[HSE06] Mg2Zn3SSe4 (space group R3m): formation energy = -1.10 eV/atom
[r2SCAN+rVV10] YTaO4 (space group Cmc21, #36) (remark: doubtful: it includes the strain energy of another functional's geometry): formation energy = -3.56 eV/atom [observed: YTaO4 (M' monoclinic, P2/c): formation enthalpy -3.571 eV/atom (powder, 298 K, oxide melt solution calorimetry with literature oxide enthalpies)]
[r2SCAN] InAlS2 (space group Cm, #8): volume = 24.8 Å³/atom
[r2SCAN] Hf4MnRh3 (space group P4/mmm, #123), uniaxial strain ∥ [110]: +2.4%, transverse dimensions constant: mean distance to the nearest neighbour = 2.767 Å, shortest distance from Hf to its first shell of neighbours = 2.752 Å, longest distance from Hf to its first shell of neighbours = 3.294 Å
[MS1] MnFe8Pd3 (space group Pmmm, #47): magnetic moment = 2.30 μB/atom
[LDA] Mo2Al3 (space group I4/mmm, #139), +2.4% isotropic strain within the (001) plane: density of states within about 0.2 eV of the Fermi level = 0.521 states/eV per atom
[LDA] MgGa2Se4 (space group P-42m, #111) (remark: doubtful): hole mass (harmonic mean over directions) = 0.822 m_e
[r2SCAN] Al8As7Sb (space group R3): formation energy = -0.40 eV/atom